Task: estimate the HSE06 result for the (100) surface of Zr2AuC (Cmcm) (6.5 Å film).
Answer: density of states within about 0.2 eV of the Fermi level 0.499 states/eV per atom

Task: estimate the r²SCAN+SOC result for the (001) face of La-Pd-Sn compound LaPdSn2 (Cmcm, orthorhombic) (thickness t = 4.6 Å).
Answer: work function 4.25 eV

Q: What does r²SCAN+rVV10 give for Ta2VO6 (tantalum vanadium oxide) (C2/m, monoclinic)?
A: The calculated band gap is 1.04 eV.

Task: estimate the r²SCAN+SOC result for the (10-10) face of TiPo (P63/mmc, hexagonal) (thickness t = 9.7 Å).
Answer: work function 3.81 eV

Q: What does N12 give for a slab model of the (101) surface of Ca-Y-Pt compound CaY4Pt5 (approx. thickness: 10 Å, orientation: {510} (parent cubic basis), substitution: Pd for outermost Pt)?
A: The work function is 3.30 eV.

Task: estimate the LDA result for In substituting for Sn in Pb8Sn2S5Se5 (P-1) (1 in 4) (remark: doubtful).
Answer: net spin moment of the cell 0.000 μB and largest spin moment on one atom 0.000 μB

Task: estimate the r²SCAN+D4+SOC result for the (11-20) face of ordered MgS0.5Te0.5 (R3m, rhombohedral) (thickness t = 6.4 Å).
Answer: ionization potential 5.72 eV

Task: estimate the optB88-vdW result for the (100) face of Sr2TeH2 (I4/mmm, tetragonal) (thickness t = 8.2 Å).
Answer: electron affinity 0.95 eV

Q: What does MACE-MPA-0 (machine-learned potential) give for SnSi6Ge5 (P1, triclinic)?
A: The bulk modulus is 52 GPa.

Task: estimate the PBEsol result for ordered AlP0.2Sb0.4As0.4 (Cm, monoclinic) (remark: doubtful).
Answer: static dielectric constant 12.4

In experiments on ErPt (Pnma), the ordered moment is 8.1 μB (polycrystal, for Er, 4.2 K, neutron diffraction).
Task: estimate the r²SCAN result for the Er-Pt compound ErPt (Pnma, orthorhombic).
Answer: density of states within about 0.2 eV of the Fermi level 1.586 states/eV per atom, spin polarisation near the Fermi level -67.14 % and largest spin moment on one atom 2.839 μB

Task: estimate the PBEsol result for Cr8N (chromium nitride) (P42/mnm, tetragonal) (remark: without LO-TO splitting).
Answer: highest zone-center phonon frequency 749 cm⁻¹